With GGA-PBE, we obtain for double perovskite Ba₂FeMoO₆ (space group Fm3̄m) (pressure: 4 GPa) a volume of 13.1 Å³ per atom. As measured, Ba2FeMoO6 (Fm-3m) at ambient pressure has a volume of 13.13 Å³/atom (diffraction).

Calculations on O₂Ti (anatase) (pressure: 12 GPa) with GFN1-xTB (tight binding) yield a volume of 9.3 Å³ per atom. In experiments on O2Ti (I41/amd) at ambient pressure, the volume is 11.36 Å³/atom (diffraction).

With r²SCAN, we obtain for O₈SiTiZr₂ (space group I4̄) a calculated band gap of 3.53 eV.

With r²SCAN, we obtain for a 2D sheet of BiSc₅Se₂Te₇ (remark: doubtful) an electron affinity of 4.92 eV.

With SevenNet-0 (machine-learned potential), we obtain for CCo₂SW₂ (space group Pmn2₁) (uniaxial [010] strain of +1%) a volume of 11.6 Å³ per atom.

With GGA-PBE, we obtain for CaO₃Ru (space group Pm3̄m) (in the unit cell of SrRuO₃) a net moment of 0.43 μB per atom.

Calculations on AsCd₂Cl (space group R3̄m) (pressure: 6 GPa) with r²SCAN yield a density of states within about 0.2 eV of the Fermi level of 0.175 states/eV per atom and a mean Fermi velocity of 5.747 10⁵ m/s.

Calculations on ordered Sn₀.₅Si₀.₅C (space group P4̄m2) (biaxially strained by +0.8% in the (001) plane) with GLLB-SC yield a calculated smallest direct gap of 2.910 eV.

Calculations on GeIrPtSi (space group Pm) (biaxially strained by +1% in the (010) plane) with GGA-PBE yield a lattice constant a of 5.625 Å, a lattice constant b of 3.600 Å, a lattice constant c of 6.235 Å, a density of 12.84 g/cm³, a mean distance to the nearest neighbour of 2.458 Å and a shortest distance from Ge to its first shell of neighbours of 2.478 Å.

With SevenNet-l3i5 (machine-learned potential), we obtain for ordered In₀.₅Ga₀.₅As₀.₅Sb₀.₅ (space group P3m1) an energy of formation of -0.14 eV per atom.

With PET-OMAD-S (machine-learned potential), we obtain for BiCd₃P (space group Cmme) a shear modulus (Hill average) of 6.86 GPa and a Young's modulus (Hill average) of 19.59 GPa.

Calculations on CsCl-type MgSc (uniaxial [110] strain of +2%) with DFT-LDA yield a density of states within about 0.2 eV of the Fermi level of 1.274 states/eV per atom, a mean Fermi velocity of 2.794 10⁵ m/s, an energy relative to the unstrained cell of 1.626 meV/atom and a uniaxial stress, positive in tension of 1.383 GPa.

Calculations on ordered Mn₃Ge₀.₅Si₀.₅ (space group P4/mmm) with GGA-PBE (remark: not the ground state) yield a density of 7.556 g/cm³, a mean distance to the nearest neighbour of 2.525 Å, a lattice constant a of 3.655 Å, a lattice constant c of 7.078 Å and a mean distance from the Mn site to its 12 nearest neighbours of 2.558 Å.

With BLYP, we obtain for gamma′-Co₃Ta (biaxially strained by +0.75% in the (110) plane) a volume of 12.6 Å³ per atom. Experiment gives unstrained Co3Ta (Pm-3m) a volume of 12.36 Å³/atom (diffraction).

With optB88-vdW, we obtain for Rb₃Sr (space group Pm3̄m) a bulk modulus of 4 GPa.

With r²SCAN, we obtain for Br₆Cs₂InSb (space group Fm3̄m) (biaxially strained by -1% in the (111) plane) a volume of 39.5 Å³ per atom.

With GFN1-xTB (tight binding), we obtain for ordered W₀.₂₅Mo₀.₇₅S₂ (space group Imm2) (uniaxial [001] strain of -3%) (remark: doubtful: it relaxed to a cell whose proportions differ from the given one's by over 8%) an energy relative to the unstrained cell of 7.989 meV/atom and a uniaxial stress, positive in tension of -4.976 GPa.

Calculations on BaO₈P₂W (space group C2/m) with GGA-PBE (remark: doubtful) yield a density of states within about 0.4 eV of the Fermi level of 0.508 states/eV per atom.

With HSE06@PBE, we obtain for ordered AlAs₀.₅Sb₀.₅ (space group R3m) a calculated smallest direct gap of 1.115 eV.

With GGA-PBE, we obtain for monoclinic C₅Nb₆ a density of states within about 0.4 eV of the Fermi level of 0.354 states/eV per atom.

Calculations on ZrTeO4 (space group Cmmm) with mBJ yield a hole mass (harmonic mean over directions) of 1.692 m_e.

Calculations on chalcopyrite CuGaSe2 (space group I-42d) with r2SCAN+D3(BJ) yield a volume of 21.5 Å³ per atom. As measured, it has a volume of 21.76 Å³/atom (293 K, diffraction).

Calculations on CdMg₃O₆Zn₂ (space group Cm) (biaxially strained by +1% in the (001) plane) with GGA-PBEsol yield a mean electron mass of 0.24 electron masses.

With GGA-PBE, we obtain for CuInS₂ (space group P3m1) a lowest optical phonon at the zone centre (negative if imaginary) of 45.03 cm⁻¹.